Calculated properties

Compound & Symmetry & System & lab value & Functional & Remark & Calculated VBM–CBM gap [eV] \\
\hline
tetragonal MnGaSn & I4mm & in the MnAlSn lattice & - & LDA & doubtful: the gap is so narrow that the bands may be crossed or inverted & 0.09 \\
CaC2-type SrC2 & - & under biaxial strain of -1.5% in the (001) plane & - & LDA & - & 1.43 \\
tetragonal Li2ZnBr4 & P-42m & - & - & DD-r2SCANH+SOC & - & 6.51 \\
Sr2RuAlO6 & Fm-3m & +1.5% biaxial strain in the (001) plane, other dimensions held & - & r2SCAN & not the ground state & 0.56 \\
trigonal Ca2CdZn3Te6 & P3m1 & - & - & HSE06 & - & 2.02 \\
2H-WSe2 & - & - & band gap 1.3 eV (2H, time-resolved ARPES) & HSE06+D3 & - & 1.52 \\
rhombohedral BaCaTi2O6 & R3 & - & - & DD-r2SCANH & - & 5.85 \\
hexagonal TiSn & P6_3/mmc & in the TiGe lattice & - & HSE06 & - & 0.00 \\
AlScZr2 & P4mm & - & - & HSE06 & - & 0.00 \\
Mg3IrGa3Ge2 & P-62m & - & - & r2SCAN+SOC & - & 0.00 \\
triclinic OsSi4As4 & P1 & in the OsSi4P4 lattice & - & r2SCAN+SOC & - & 1.45 \\
orthorhombic IBr & Cmcm & - & - & HSE06+D3(BJ) & - & 2.39 \\
orthorhombic Cs3Au2Br & Immm & external pressure of 3 GPa & - & r2SCANh & - & 2.63 \\
monoclinic Zn4Hg2Se4TeS & Cm & - & - & optB88-vdW & - & 0.00 \\
Zr2Sn2PtS10 & P-3m1 & at 1.5 GPa & - & r2SCAN+D3(BJ) & - & 0.73 \\
La2AgAuIn2Ga4 & C2 & +0.8% biaxial strain in the (001) plane & - & HSE06 & - & 0.00 \\